First-principles data

HSE06+D3(BJ) gives AuF2 [Cmce] a density of states within about 0.2 eV of the Fermi level of 0.349 states/eV per atom.
HISS predicts that the Sr2Ir2Sn (100) surface [C2/c] (9.9 Å film) has a density of states within about 0.2 eV of the Fermi level of 0.492 states/eV per atom.
r2SCAN meta-GGA gives the HfPtPd2 (001) surface [Cmcm] (6.9 Å film) a density of states within about 0.2 eV of the Fermi level of 0.435 states/eV per atom.
r2SCAN meta-GGA predicts that Ge incorporated on the In sublattice (Ge_{In}) (site 3 of 4) in In3N2P [R3] (1 in 12) has a lattice constant a of 6.481 Å, a lattice constant c of 18.03 Å, a mean distance from the doped site to its 4 nearest neighbours of 1.973 Å and a change in volume per atom of -2.044 %.
HSE06 hybrid DFT predicts that the YNiP2 (100) surface [I-4m2] (3.8 Å film) has a work function of 4.06 eV.
PET-OMat-S (machine-learned potential) predicts that ordered Ba0.5Ca0.5As [P-62m] has a bulk modulus of 38 GPa.
HSE06 hybrid DFT predicts that a neutral vacant Si site (Va_{Si}) in LaAuSi [P63/mmc] (24-atom cell, from the pure elements) (remark: doubtful: it includes the strain energy of another functional's geometry) has a formation energy of 2.12 eV.
r2SCAN meta-GGA predicts that a neutral Sb-on-P antisite in Sc4C2SbP [P-6m2] (32-atom cell) has a density of states within about 0.4 eV of the Fermi level of 0.235 states/eV per atom.
r2SCAN meta-GGA gives SrZnO2 [R-3m] a lattice constant a of 3.818 Å and a lattice constant c of 17.96 Å.
r2SCAN meta-GGA predicts that In2Pd4SnSbBi2 [Cm] has a mean distance from Sn to its 9 nearest neighbours of 3.075 Å and a mean distance from Sb to its 9 nearest neighbours of 3.072 Å.
BLYP predicts that Zn substituting for Al (next to 2 P and 2 Sb) in Ga6Al2P7Sb [P1] (1 in 4) (remark: doubtful: it includes the strain energy of another functional's geometry) has a substitution energy of 0.97 eV.
optPBE-vdW predicts that W incorporated on the Nb sublattice (W_{Nb}) in TiNbCo6 [P-6m2] (1 in 6) has a density of states within about 0.4 eV of the Fermi level of 1.265 states/eV per atom.
r2SCAN meta-GGA gives the (10-10) surface of Ca2Mg6Y [P6/mmm] (7.9 Å film) a mean distance to the nearest neighbour of 3.121 Å, a distance between the film's outermost nuclei of 5.200 Å and a shortest distance between two atoms of 2.952 Å.
r2SCAN meta-GGA predicts that P substituting for Se in ZrGaSe [P4/nmm] (1 in 8) (remark: doubtful: the result may have an error that comes from the set-up or the analysis) has a mean distance from the doped site to its 5 nearest neighbours of 2.697 Å.
HSE06 hybrid DFT predicts that the Ti2PdSi2 (100) surface [P4/mbm] (6.2 Å film) has a density of states within about 0.2 eV of the Fermi level of 0.369 states/eV per atom.
r2SCAN+D3(BJ) predicts that a two-dimensional crystal of AuAsTe [Pca21] (2 layers) has an ionization potential of 4.82 eV.
HSE06 hybrid DFT gives Cs2CaZn2Se4 [C2/m] a formation energy of -1.35 eV/atom.
Experimentally, CdP2 (Pna21) has a volume of 23.07 Å³/atom (diffraction). SevenNet-l3i5 (machine-learned potential) predicts that CdP2 [Pna21] has a volume of 24.0 Å³/atom.
HSE06 hybrid DFT predicts that Ge substituting for Ga in InGa2Al3N6 [P31m] (1 in 6) has a computed widest gap near the Fermi level of 3.168 eV and a computed gap between filled and empty levels of 0.000 eV.
Measurements on ZrO2 (P42/nmc) find a = 5.11 Å (tetragonal, face-centred fluorite-type cell). r2SCAN meta-GGA gives ZrO2 [P42/nmc] (remark: doubtful: two programs disagree under PBEsol) a lattice constant a of 3.603 Å, a lattice constant c of 5.226 Å and a mean distance to the nearest neighbour of 2.077 Å.
r2SCAN meta-GGA predicts that CaRh3Sn2 [P6mm] has a lattice constant a of 5.782 Å and a lattice constant c of 4.125 Å.
HISS predicts that a neutral Te-on-Sb antisite (Te_{Sb}) in a sheet of SnBiSbTe4 (28-atom cell) (remark: doubtful) has a net spin moment of the cell of 1 μB and a largest spin moment on one atom of 0.342 μB.
DFT-LDA gives Li2CdSiTe2Se2 [C2] a longitudinal speed of sound in a polycrystal of 3.447 km/s, a transverse speed of sound in a polycrystal of 1.692 km/s and an elastic Debye temperature of 192.1 K.
DFT (PBEsol) predicts that Ti2TaGe [P4/mmm] (remark: without LO-TO splitting) has a highest zone-center phonon of 257 cm-1.